DFT results

HP1-S2Si in P2_1/c, no. 14 (+3.6% shear strain between [010] and [100]) was studied in rev-vdW-DF2, where its strain-induced change in total energy equals 1.082 meV atom⁻¹ and its shear stress equals 0.426 GPa. Br5IMg2Mn in Cm, no. 8 (spins ferromagnetic) was studied in DFT-r2SCAN, where its maximum site-projected spin moment equals 4.595 μ_B. H6IrKLi2 in P-3m1, no. 164 was studied in DFT-PBEsol, where its polycrystalline shear modulus in the Voigt-Reuss-Hill approximation equals 9.77 GPa, its Young's modulus (Voigt–Reuss–Hill average) equals 25.56 GPa, its elastic stiffness constant C11 equals 53.40 GPa, its elastic stiffness constant C12 equals 10.15 GPa and its elastic stiffness constant C13 equals -0.63 GPa. CuInSeS in Cc (P1 order with 67% unlike pairs) was studied in GW (G₀W₀@r2SCAN), where its calculated energy gap equals 0.3 eV. Experiment gives CuInSeS (alloy, I-42d) a band gap of 1.2 eV. AlO6Pb2Ta in Fm-3m, no. 225 was studied in DFT-HSE06 (remark: doubtful: two programs disagree under PBEsol), where its n at 193 nm equals 3.112. Within optB88-vdW, NbS in P-6m2, no. 187 (+1.5% biaxial strain in the (0001) plane) is found to have a calculated energy gap of 0.0 eV. Within DFT-HSE06, Ti2Nb2WRu3 in P4mm is found to have a lowest q = 0 optical phonon frequency ν_opt (minus sign if imaginary) of -40.58 cm-1. Within SevenNet-0 (machine-learned potential), Ru2V3 in P4/mmm, no. 123 (-1% biaxial strain in the (110) plane) is found to have a strain-induced change in total energy of 2.221 meV atom⁻¹ and an avg. in-plane stress (+ = tension) of -2.586 GPa.